* RbSnBr3 in Pm-3m: PBE volume 40.1 Å³/atom
* SnGeTe2 in P3m1, 3 + 3 superlattice: PBEsol volume 28.7 Å³/atom
* Hf3Ta3Ti2 in Pmma, superlattice period 2 + 2: PBE volume 19.5 Å³/atom
* Ag2Cu4SnAu in P3m1, superlattice period 2 + 2: PET-OMAD-S (machine-learned potential) volume 15.3 Å³/atom
* KLiTa2O6 in R3: r²SCAN+D3(BJ)-ATM volume 12.2 Å³/atom
* InGaSb2 in P3m1, 2 + 2 superlattice: PET-MAD-S 1.6 (machine-learned potential) volume 32.0 Å³/atom
* cubic Laves phase HfZn2: PBE volume 16.5 Å³/atom [lab value: volume 16.34 Å³/atom (diffraction)]
* tetragonal tungsten disilicide in I4/mmm: PET-MAD-S 1.6 (machine-learned potential) volume 13.3 Å³/atom [lab value: volume 13.48 Å³/atom (diffraction)]